Calculated properties

Q: What does r2SCAN give for C (Fd-3m)?
A: The mean atomic volume is 5.6 Å³ per atom.
In experiments on C (Fd-3m), the volume is 5.67 Å³/atom (323 K, diffraction).

Task: estimate the MACE-MPA-0+D3(BJ) (machine-learned potential) result for Mg4ZrSnO8 (P2/m) (+3% biaxial strain in the (001) plane).
Answer: mean atomic volume 11.9 Å³ per atom

Task: estimate the rigid-ion Morse (force field) result for orthorhombic ordered Ba0.5Sr0.5ZrO3 (Pmm2) (remark: doubtful).
Answer: mean atomic volume 14.6 Å³ per atom

Task: estimate the LDA result for cubic FHY (F-43m).
Answer: mean atomic volume 12.3 Å³ per atom

Q: What does CHGNet 0.3.0 (machine-learned potential) give for rhombohedral ordered CdS0.5Se0.5 (R-3m)?
A: The mean atomic volume is 22.4 Å³ per atom.

Task: estimate the PBEsol result for hexagonal BC2Na2Tl (P-6m2).
Answer: mean atomic volume 15.3 Å³ per atom

Task: estimate the PBEsol+U result for half-Heusler NiSbSc.
Answer: mean atomic volume 17.9 Å³ per atom

Q: What does PBEsol give for Si3Ge3N8 (C2)?
A: The mean atomic volume is 10.4 Å³ per atom.

Task: estimate the rigid-ion Morse (force field) result for tetragonal GeO2 (+1.5% biaxial strain in the (001) plane).
Answer: mean atomic volume 9.6 Å³ per atom
In the lab, unstrained GeO2 (P42/mnm) shows a volume of 9.26 Å³/atom (diffraction).

Q: What does LDA give for orthorhombic NbO6ScSr2 (Amm2)?
A: The mean atomic volume is 12.9 Å³ per atom.

Task: estimate the r2SCAN result for hausmannite (Mn3O4) (remark: not the ground state).
Answer: mean atomic volume 11.3 Å³ per atom
When Mn3O4 (I41/amd) is measured, the volume is 11.16 Å³/atom (diffraction).

Q: What does PET-OMAD-S+D3(BJ) (machine-learned potential) give for orthorhombic ordered HfSn0.5Ge0.5O4 (Immm) (+1% biaxial strain in the (100) plane)?
A: The mean atomic volume is 11.6 Å³ per atom.

Task: estimate the PET-MAD-S 1.6+D3(BJ) (machine-learned potential) result for tetragonal La2PbS4 (I-42d) (-1.5% uniaxial strain along [110]).
Answer: mean atomic volume 24.0 Å³ per atom

Q: What does GFN1-xTB (tight binding) give for Ga4BAs5 (R3m)?
A: The mean atomic volume is 21.8 Å³ per atom.

Q: What does SevenNet-l3i5 (machine-learned potential) give for Ir5Co3Al8 (Pmmm)?
A: The mean atomic volume is 12.9 Å³ per atom.

Task: estimate the PBE+D3(BJ)+SOC result for tetragonal O5SiW (I4mm).
Answer: mean atomic volume 14.8 Å³ per atom